Computed values

compound, symmetry, case, experimental value, method, mean atomic volume [Å3/atom]
CoRhF₆, "R3̄, no. 148", -, -, r²SCAN, 11.8
Ba4CoNbO8, Cmmm, -, -, r²SCAN, 15.8
Sc3C2Cl, P-3m1, -, -, r2SCAN+rVV10, 14.9
EuIn₄, "C2/m, no. 12", -, volume = 27.29 Å³/atom (diffraction), PBE, 28.3
Fe₇GaN₂, "Fm3̄m, no. 225", -, -, r²SCAN, 10.9
KAgO₂, "Cmcm, no. 63", -, -, HSE06, 19.3
Cs2Mo3As3, P-6m2, -, -, r2SCAN+rVV10, 27.8
KVTcO5, P21/m, -, -, r2SCAN+U, 14.2
KTl₂PdCl₅, "P4/mmm, no. 123", -, -, r2SCAN+rVV10, 28.5
KBa4Bi3O, I4/mcm, -, "volume = 37.22 Å³/atom (293 K, diffraction)", PBE, 39.0
BaGa₂Se₄, "I422, no. 97", -, -, r2SCAN+rVV10, 28.5
Fr4Sb2S5, Cm, -, -, r2SCAN+rVV10, 37.4
YTeI, Pmmn, -, -, r2SCAN+rVV10, 38.1
CsCuTe₄, "Pnnm, no. 58", -, -, r2SCAN+rVV10, 36.1
MgInGaTe4, I-4, -, -, HSEsol, 32.7
LiMoF₄, "P2/c, no. 13", -, -, r²SCAN, 10.8
BaSrIrH₅, "Imm2, no. 44", -, -, r²SCAN, 15.2
cobalt arsenic sulfide, "Pmn2₁, no. 31", -, CoAsS (Pca21): volume = 14.51 Å³/atom (diffraction), PBE, 14.9
C15 GdAl₂, -, -, -, r²SCAN, 20.4
Hf₂Ge₂TeSe, "P4/nmm, no. 129", -, -, r²SCAN, 21.4
MnCrO(PO4), C2/c, -, -, r2SCAN+U, 11.2
MgNi₂RuB₂, "P6₂22, no. 180", non-spin-polarized, -, r²SCAN, 10.6
Ca₇Sb₃ON, "Cmcm, no. 63", -, -, r2SCAN+rVV10, 24.2
K₃AlO₃, "C2/m, no. 12", -, -, r²SCAN, 17.2